First-principles data

Co4Pd5Ni (space group P2/m); PBEsol; mean atomic volume: 12.7 Å³/atom
Ta2WAl (space group P4/mmm); optPBE-vdW (remark: without LO-TO splitting); top zone-centre optical mode: 293 cm-1
C6H2B2Cl2O4 (space group No. 2); r2SCAN+D3(BJ); mean atomic volume: 12.8 Å³/atom; vs experiment: volume 13.04 Å³/atom (100 K, diffraction)
Co2ZrEr (space group No. 225); PBEsol; bulk modulus: 121 GPa
InSbSSe2 (space group No. 156), under uniaxial strain of +1% in the [11-20] direction; LDA; strain energy: 0.440 meV/atom; uniaxial stress σ (positive in tension): 0.699 GPa; m_h* (harmonic average over directions): 0.470 mₑ; median photon energy hν for optical transitions: 2.874 eV
Zn2Fe3Ho (space group No. 191); PBEsol; ρ: 8.908 g/cm3; mean nearest-neighbour distance: 2.543 Å; length of lattice vector a: 4.953 Å; cell length c: 4.064 Å; ⟨d⟩ from the Zn site to its 12 NNs: 2.672 Å
SnSi3C2Ge2 (space group No. 8), pressure: 1.5 GPa; SCAN; electronic DOS in a window of about ±0.2 eV centered on the Fermi energy: 0.225 states/eV per atom
Al2YInN4 (space group No. 156), biaxial ε_∥ = +1.5%, (0001) plane; PBEsol; mean atomic volume: 13.7 Å³/atom